Computed values

DFT-PBE run on orthorhombic MnFePt₂ (Pmmm, #47) (remark: not the ground state) finished: magnetic moment per atom = 1.89 Bohr magnetons per atom
Tersoff (force field) run on beta-GaN, +2.25% [001] uniaxial strain, lateral dimensions fixed finished: strain energy per atom = 5.047 meV per atom, axial stress under uniaxial loading (tensile positive) = 6.245 GPa
WC run on PtIrGeSi (Pm) finished: theoretical band gap Eg = 0.00 eV
rigid-ion Morse (force field) run on Mg2TiSiO6 (R3) finished: single-crystal elastic constant C44 = 56.36 GPa, ν (Hill average) = 0.306, vL (polycrystal) = 8.741 km s⁻¹, transverse wave speed cT in a polycrystalline solid = 4.624 km s⁻¹, Debye characteristic temperature from elastic data = 716.6 K
DFT-PBEsol run on FeIr2Ni (P-6m2), on the lattice of FeCo2Ni finished: mean NN distance = 2.444 Å, avg. NN distance at the Ir site (12 neighbors) = 2.460 Å
DFT-PBE run on Si2CGe (P3m1), -1.5% uniaxial strain along [0001] finished: density of states N(E) averaged over approximately EF ± 0.4 eV = 0.165 states/eV per atom, strain energy per atom = 1.981 meV per atom, axial stress under uniaxial loading (tensile positive) = -3.007 GPa
DFT (LDA) run on Pb3SnSeTe3 (P4/mmm) (remark: without LO-TO splitting) finished: ω_max(Γ) = 120 cm-1
DFT-HSE06 run on tetragonal Sr₂MnO₄ (I4/mmm, #139) finished: magnetic moment per atom = 0.00 Bohr magnetons per atom
DFT-r2SCAN run on In4Se3S (Pm-3m), +3% uniaxial strain along [111] finished: mean atomic volume = 24.7 Å3/atom
r²SCAN+D3(BJ)-ATM run on cubic Sr₂HfSiO₆ (Fm3̄m, #225) finished: static relative permittivity = 20.6
DFT (LDA) run on trigonal VSn₂S₆ (P3̄m1, #164) finished: density of states N(E) averaged over approximately EF ± 0.2 eV = 0.323 states/eV per atom, spin polarisation near the Fermi level = 84.16 %, largest local spin magnetic moment μ_spin = 1.073 μB
Tersoff (force field) run on rhombohedral ordered Ge₀.₆Si₀.₄ (R3m, #160), (100) in-plane biaxial strain of +3% finished: strain energy per atom = 22.15 meV per atom, avg. in-plane stress (+ = tension) = 5.204 GPa
RPBE run on orthorhombic PdNiAg₂ (Pmmm, #47), (010) in-plane biaxial strain of +1.6% finished: theoretical band gap Eg = 0.00 eV
DFT-PBEsol run on rhombohedral Hf₃Si₃N₈ (R3, #146) (remark: without LO-TO splitting) finished: ω_max(Γ) = 898 cm-1
DFT-r2SCAN run on trigonal Ta₂CN (P3m1, #156), (0001) in-plane biaxial strain of -3% finished: density of states N(E) averaged over approximately EF ± 0.2 eV = 0.506 states/eV per atom, average band velocity magnitude at EF = 3.955 10⁵ m/s, strain energy per atom = 24.36 meV per atom, avg. in-plane stress (+ = tension) = -10.14 GPa
CHGNet 0.3.0 (machine-learned potential) run on MgCdCu4Si2Se8 (Pm) finished: mean atomic volume = 22.9 Å3/atom
PET-OMat-S (machine-learned potential) run on tetragonal ScAuC₂ (P4/nmm, #129) finished: mean atomic volume = 13.4 Å3/atom
DFT-r2SCAN run on orthorhombic NbVN₂ (Pmm2, #25), (001) in-plane biaxial strain of +2.25% finished: theoretical band gap Eg = 0.00 eV
DFT-HSE06 run on tetragonal In₂GaAs₃ (I4̄m2, #119) finished: theoretical lowest direct bandgap = 0.626 eV
PBE0 run on Ge3Si (P-3m1), +2% biaxial strain in the (11-20) plane, other dimensions held (remark: doubtful: the step to a band edge, which was taken from another method's bands, may not hold here) finished: theoretical band gap Eg = 0.00 eV
HSEsol run on anatase (TiO₂), +2% [110] uniaxial strain, lateral dimensions fixed finished: theoretical band gap Eg = 3.46 eV; vs expt.: unstrained TiO2 (I41/amd): optical gap = 3.2 eV (the edge, not the first allowed direct transition, at room temperature, by optical absorption)
DFT (LDA) run on rhombohedral BaSc₂B₂O₇ (R32, #155) finished: theoretical lowest direct bandgap = 4.219 eV
DFT-PBEsol run on orthorhombic ordered Mg₀.₇₅Zn₀.₂₅S₀.₇₅Se₀.₂₅ (Pmm2, #25), (001) in-plane biaxial strain of -2% finished: mean atomic volume = 22.2 Å3/atom
DFT-PBEsol run on monoclinic Li₂NiAlO₄ (C2/m, #12), biaxially strained by +3% in the (001) plane, cell otherwise fixed finished: mean NN distance = 1.940 Å, shortest Al–neighbor distance in the first coordination shell = 1.886 Å, distance from Al to its farthest first-shell neighbor = 1.960 Å
DFT (LDA) run on InAlAsSb (P3m1), -1% uniaxial strain along [11-20] finished: mean ε_trans = 0.266 %
MACE-MPA-0 (machine-learned potential) run on CeNi4Al (Cmmm) finished: mean atomic volume = 14.3 Å3/atom
PET-MAD-S 1.6 (machine-learned potential) run on YSc3Al3N7 (R3m) finished: mean atomic volume = 10.4 Å3/atom
DFT-HSE06 run on BaMg2PAs (P4mm) finished: theoretical band gap Eg = 1.79 eV
DFT-PBE run on rhombohedral Zr₃NbC₄ (R3̄m, #166) finished: lattice parameter a = 3.286 Å, lattice parameter c = 32.25 Å, ρ = 6.849 g/cc, mean NN distance = 2.312 Å
PET-MAD-S 1.6 (machine-learned potential) run on rhombohedral In₅PNSb₃ (R3m, #160) (remark: without LO-TO splitting) finished: ω_max(Γ) = 518 cm-1
DFT-r2SCAN run on alpha-W finished: bulk elastic modulus = 320 GPa; vs expt.: bulk modulus = 310 GPa (bcc)
revTPSS run on tetragonal FePt₂Pd (P4/mmm, #123) finished: magnetic moment per atom = 1.12 Bohr magnetons per atom